DFT results

compound  symmetry  case  functional  remark  result  experiment
SnGe9  R3m  -  r²SCAN  without LO-TO splitting  highest Γ-point phonon frequency 288 cm^-1  -
BaCdTe₂  I4̄m2, No. 119  -  SevenNet-l3i5 (machine-learned potential)  without LO-TO splitting  highest Γ-point phonon frequency 132 cm^-1  -
Sc₃In₃Ga₂N₈  P2/m, No. 10  -  r2SCAN+D3(BJ)+SOC  -  formation energy -0.85 eV atom⁻¹  -
Sc4TiVNi6  C2/m  at 15 GPa  GGA-PBEsol  -  minimum optical phonon frequency ω_min at the Γ point (imaginary modes negative) 38.99 cm^-1  -
Pt2Cl5F3  Cm  -  GGA-PBEsol  without LO-TO splitting  highest Γ-point phonon frequency 625 cm^-1  -
Rb₂Zn₂OSe₂  C2/m, No. 12  -  r2SCAN+D3(BJ)  -  minimum optical phonon frequency ω_min at the Γ point (imaginary modes negative) 73.67 cm^-1; mean electronic dielectric constant ε_∞ 4.401; long-wavelength index of refraction (isotropic average) 2.098  -
LiIrSe₂  R3̄m, No. 166  -  HSE  -  calculated minimum direct band gap 1.885 eV  -
Be₂PN₃  Cmc2₁, No. 36  -  vdW-DF3-opt2  -  cell volume per atom 7.9 Å³ per atom  -
Pb₂HfTiO₆  R3, No. 146  -  B3LYP  -  calculated minimum direct band gap 4.318 eV  -
Zn₅S₃SeTe  R3m, No. 160  -1.5% biaxial strain in the (10-10) plane  Stillinger-Weber (force field)  -  cell volume per atom 22.0 Å³ per atom  -
LuScAu₂O₆  P2/m, No. 10  +4.5% biaxial strain in the (100) plane  HISS  -  calculated minimum direct band gap 2.350 eV; E_strain 61.96 meV per atom; average in-plane stress (tensile positive) 15.56 GPa  -
InAl₃N₃As  Pm, No. 6  -  HSE  -  minimum optical phonon frequency ω_min at the Γ point (imaginary modes negative) 83.50 cm^-1  -
Ir₇Rh₂  P3̄1m, No. 162  -  HSE  -  density of states N(E) averaged over approximately E_F ± 0.2 eV 0.732 states/eV per atom; VRH shear modulus G 239.9 GPa; E_Hill 593.4 GPa; elastic stiffness coefficient c11 722.2 GPa; elastic stiffness coefficient c12 218.0 GPa; elastic stiffness coefficient c13 188.3 GPa  -
Al₈NP₇  P4̄m2, No. 115  at 1.5 GPa  PET-MAD-S 1.6 (machine-learned potential)  -  mean κ_lat (T = 300 K) 61.70 W m⁻¹ K⁻¹; κ_L perpendicular to c at 300 K 62.09 W m⁻¹ K⁻¹; c-axis component of the lattice thermal conductivity tensor at 300 K 60.92 W m⁻¹ K⁻¹; direction-averaged lattice contribution to the thermal conductivity at 300 K with every element isotopically pure 61.70 W m⁻¹ K⁻¹  -
ZrS₂  R3̄m, No. 166  -  evGW@r2SCAN  -  calculated minimum direct band gap 2.802 eV  -
K₂ThSnSeS₃  Pm, No. 6  -  r²SCAN  -  maximum zone-centre phonon frequency ω_max of the modelled cell 276.5 cm^-1; ΔE_mix vs. P2/m K₂ThSnSe₄ and P2/m K₂ThSnS₄ 9.227 meV per atom  -
La₃As₂Sb  P3̄m1, No. 164  -  SCAN  -  density of states N(E) averaged over approximately E_F ± 0.2 eV 0.080 states/eV per atom  -
Zr2Ta2Pt  I4/mmm  -  GGA-PBEsol  -  in-plane ρλ product 8.216 10⁻¹⁶ Ω m²; ρλ along the c-axis 11.95 10⁻¹⁶ Ω m²; Poisson's ratio (Voigt–Reuss–Hill average) 0.341; polycrystalline longitudinal sound velocity 4.378 km/s; polycrystalline transverse sound velocity 2.150 km/s; Debye temperature (elastic) 271.6 K  -
HfSnO₄  Cmmm, No. 65  -0.5% biaxial strain in the (001) plane  r²SCAN  -  calculated minimum direct band gap 3.097 eV  -
SrCa₂Sb₂  P3̄m1, No. 164  -  GGA-PBEsol  -  long-wavelength index of refraction (isotropic average) 2.878  -
rhombohedral Ba₂BiSbO₆  -  at 2 GPa  r²SCAN  -  cell volume per atom 15.5 Å³ per atom  Ba2BiSbO6 (R-3) at ambient pressure: volume 15.66 Å³/atom (diffraction)
NbAlC  P4/nmm, No. 129  -  r²SCAN  -  cell volume per atom 13.1 Å³ per atom  -
InRu₂Al₃  P4/mmm, No. 123  -  r²SCAN  without LO-TO splitting  highest Γ-point phonon frequency 448 cm^-1  -
LuTaS₄  C2/c, No. 15  +1% uniaxial strain along [001]  HSE  -  minimum optical phonon frequency ω_min at the Γ point (imaginary modes negative) 69.44 cm^-1  -